Q: What does GGA-PBE give for cubic Ag2O (remark: without LO-TO splitting)?
A: The top optical phonon is 514 cm⁻¹.
Measurements on it find a highest zone-centre phonon of 540 cm⁻¹ (powder, 300 K, far-infrared absorption).

Q: What does MACE-MPA-0 (machine-learned potential) give for MgHgO2 (Amm2) (remark: without LO-TO splitting)?
A: The top optical phonon is 487 cm⁻¹.

Task: estimate the GGA-PBE result for CdI2-type PdTe2 (biaxially strained by -1% in the (0001) plane) (remark: without LO-TO splitting).
Answer: top optical phonon 177 cm⁻¹

Q: What does MACE-MPA-0 (machine-learned potential) give for B1 Nb2 O1 (R-3m) (remark: without LO-TO splitting)?
A: The top optical phonon is 507 cm⁻¹.

Task: estimate the GGA-PBEsol result for CoFe (Pm-3m) (remark: without LO-TO splitting).
Answer: top optical phonon 249 cm⁻¹

Q: What does EAM (force field) give for alpha-Zr (P63/mmc) (+2% uniaxial strain along [11-20]) (remark: without LO-TO splitting)?
A: The top optical phonon is 181 cm⁻¹.

Task: estimate the PET-OMat-S (machine-learned potential) result for ω-Ta (remark: without LO-TO splitting).
Answer: top optical phonon 144 cm⁻¹

Q: What does SevenNet-l3i5 (machine-learned potential) give for Ge2 Hf1 O6 Zr1 (P4/mmm) (remark: without LO-TO splitting)?
A: The top optical phonon is 794 cm⁻¹.

Task: estimate the SevenNet-0 (machine-learned potential) result for Ti2 Zr1 (P6/mmm) (biaxially strained by +1% in the (0001) plane) (remark: without LO-TO splitting).
Answer: top optical phonon 133 cm⁻¹

Task: estimate the GFN1-xTB (tight binding) result for Ge3 Si1 (C2/m) (-3% biaxial strain parallel to (001), zero out-of-plane strain) (remark: without LO-TO splitting).
Answer: top optical phonon 479 cm⁻¹

Task: estimate the r²SCAN result for wurtzite MgO (P6_3mc) (uniaxial [0001] strain of +0.8%) (remark: without LO-TO splitting).
Answer: top optical phonon 540 cm⁻¹
In experiments on unstrained MgO (rocksalt, Fm-3m), the highest zone-centre phonon is 396.5 cm⁻¹ (single crystal, 295 K, infrared reflectance).

Q: What does PBE+D4 give for Ga1 In1 N2 (P-4m2) (biaxially strained by -0.5% in the (001) plane) (remark: without LO-TO splitting)?
A: The top optical phonon is 617 cm⁻¹.